{"formula": "CdO", "sg": "F-43m", "expt.": "CdO (Fm-3m): formation enthalpy = -254.6 kJ/mol (298 K)", "xc": "r2SCAN meta-GGA", "formation energy from the elements [eV per atom]": -1.16}
{"formula": "pyr-FeF3", "expt.": "FeF3 (trigonal, R-3c): formation enthalpy = -1042 kJ/mol", "xc": "r2SCAN+U", "formation energy from the elements [eV per atom]": -2.61}
{"formula": "monoclinic Cu2HgSiTe3S", "sg": "#8", "xc": "r2SCAN+rVV10", "formation energy from the elements [eV per atom]": -0.20}
{"formula": "rhombohedral TeSe2", "sg": "#166", "xc": "r2SCAN+rVV10", "formation energy from the elements [eV per atom]": 0.01}
{"formula": "vasilite (Pd16S7)", "expt.": "formation enthalpy = -579 kJ/mol (give or take 0.016, at 298 K, by high-temperature mixing calorimetry)", "xc": "r2SCAN meta-GGA", "formation energy from the elements [eV per atom]": -0.32}
{"formula": "monoclinic CoBr2·2H2O", "sg": "#12", "xc": "r2SCAN+U+rVV10", "formation energy from the elements [eV per atom]": -0.96}
{"formula": "La2MnTiO6", "sg": "P21/c", "xc": "r2SCAN+U", "formation energy from the elements [eV per atom]": -3.39}
{"formula": "tetragonal Ba6Zn6ZrS14", "sg": "#140", "xc": "r2SCAN+rVV10", "formation energy from the elements [eV per atom]": -1.76}
{"formula": "monoclinic Na2P2S6", "sg": "#11", "xc": "r2SCAN meta-GGA", "formation energy from the elements [eV per atom]": -0.70}
{"formula": "tetragonal La2Ni5C3", "sg": "#127", "xc": "r2SCAN meta-GGA", "formation energy from the elements [eV per atom]": -0.32}
{"formula": "hexagonal Cs2TiGe3O9", "sg": "#176", "xc": "r2SCAN meta-GGA", "formation energy from the elements [eV per atom]": -2.22}
{"formula": "tetragonal Ba3Lu2O7", "sg": "#139", "xc": "r2SCAN meta-GGA", "formation energy from the elements [eV per atom]": -3.00}
{"formula": "CaLaGaO4", "sg": "Pnma", "xc": "r2SCAN meta-GGA", "formation energy from the elements [eV per atom]": -3.05}
{"formula": "monoclinic CsYMo2O8", "sg": "#13", "xc": "r2SCAN meta-GGA", "formation energy from the elements [eV per atom]": -2.65}
{"formula": "orthorhombic CaYRh2Zn", "sg": "#44", "xc": "r2SCAN meta-GGA", "formation energy from the elements [eV per atom]": -0.66}
{"formula": "cubic AuCr2Se4", "sg": "#227", "xc": "r2SCAN meta-GGA", "formation energy from the elements [eV per atom]": -0.61}
{"formula": "orthorhombic CuTaS3", "sg": "#62", "xc": "r2SCAN meta-GGA", "formation energy from the elements [eV per atom]": -0.92}
{"formula": "Ca3GaN3", "sg": "P63/m", "xc": "r2SCAN meta-GGA", "formation energy from the elements [eV per atom]": -0.96}
{"formula": "ZrTiAs", "sg": "I4/mmm", "xc": "r2SCAN meta-GGA", "formation energy from the elements [eV per atom]": -1.10}
{"formula": "monoclinic Ag2ZnF5", "sg": "#9", "xc": "r2SCAN meta-GGA", "formation energy from the elements [eV per atom]": -1.73}
{"formula": "LiNbO3-type LiUO3", "expt.": "formation enthalpy = -1522.3 kJ/mol (298.15 K)", "xc": "r2SCAN+U", "formation energy from the elements [eV per atom]": -3.17}
{"formula": "PuI3", "sg": "Cmcm", "expt.": "formation enthalpy = -556 kJ/mol, or -1.441 eV/atom", "xc": "r2SCAN+rVV10", "formation energy from the elements [eV per atom]": -1.42}
{"formula": "zavaritskite (BiOF)", "sg": "P4/nmm", "xc": "r2SCAN meta-GGA", "formation energy from the elements [eV per atom]": -1.94}
{"formula": "tetragonal Ba2CuScO4", "sg": "#123", "xc": "r2SCAN meta-GGA", "formation energy from the elements [eV per atom]": -2.80}
{"formula": "monoclinic Y2CoPdO6", "sg": "#14", "xc": "r2SCAN+U", "formation energy from the elements [eV per atom]": -2.47}
{"formula": "Ba(O2)2", "sg": "C2/c", "xc": "r2SCAN meta-GGA", "formation energy from the elements [eV per atom]": -1.21}
{"formula": "tetragonal AgCuIn2Te4", "sg": "#121", "xc": "r2SCAN+rVV10", "formation energy from the elements [eV per atom]": -0.32}
{"formula": "monoclinic HgO2", "sg": "#12", "xc": "r2SCAN+rVV10", "formation energy from the elements [eV per atom]": 0.00}
{"formula": "PdGeS", "sg": "Pca21", "xc": "r2SCAN meta-GGA", "formation energy from the elements [eV per atom]": -0.49}
{"formula": "MgMnF6", "sg": "R-3", "xc": "r2SCAN+U", "formation energy from the elements [eV per atom]": -3.05}
{"formula": "ThCr2Si2-type BaRh2As2", "xc": "r2SCAN meta-GGA", "formation energy from the elements [eV per atom]": -0.94}
{"formula": "monoclinic RbLi2Ga2(BO3)3", "sg": "#13", "xc": "r2SCAN meta-GGA", "formation energy from the elements [eV per atom]": -2.41}